1. Pt6ZnIn (space group P4/mmm): MACE-MPA-0 (machine-learned potential) incompressibility 190 GPa
2. willemite-II Si3N4 (space group I-43d): DFT-r2SCAN incompressibility 274 GPa; vs experiment: Si3N4 (β, P63/m): bulk modulus 234 GPa (ceramic, hot-pressed, textured)
3. NbGeO4 (space group Cmmm): DFT-PBE incompressibility 208 GPa
4. hcp Cd: DFT-PBE incompressibility 40 GPa; vs experiment: bulk modulus 46.7 GPa (298 K, isothermal)
5. ordered Hf0.5Ti0.5NbO4 (space group Cmm2): MACE-MPA-0 (machine-learned potential) incompressibility 195 GPa
6. HfSnSi2O8 (space group Pmmm): MACE-MPA-0 (machine-learned potential) incompressibility 207 GPa
7. TiMoC2 (space group P4/mmm), on the lattice of TiZrC2: PET-OMAD-S (machine-learned potential) incompressibility 170 GPa
8. ordered ZnS0.6Se0.4 (space group I-4m2): DFT-r2SCAN incompressibility 73 GPa
9. B1 HfN: LAK incompressibility 277 GPa; vs experiment: bulk modulus 260 GPa
10. Ba3SnTi2O9 (space group Cmmm): rigid-ion Morse (force field) incompressibility 160 GPa
11. GeSnO3 (space group Pm-3m), lattice parameters set to GeTiO3 values: DFT-PBEsol incompressibility 287 GPa
12. Co3Ag3Sn2 (space group Pmm2): MACE-MPA-0 (machine-learned potential) incompressibility 87 GPa
13. Li2SnN2 (space group P-3m1): DFT-PBE incompressibility 113 GPa
14. Au4In7Sn (space group P-43m): MACE-MPA-0 (machine-learned potential) incompressibility 54 GPa
15. L12 Ni3Si, lattice parameters set to Ni3Ge values: CHGNet 0.3.0 (machine-learned potential) incompressibility 150 GPa
16. HgBiAlTe4 (space group I-4): PET-OMAD-S (machine-learned potential) incompressibility 26 GPa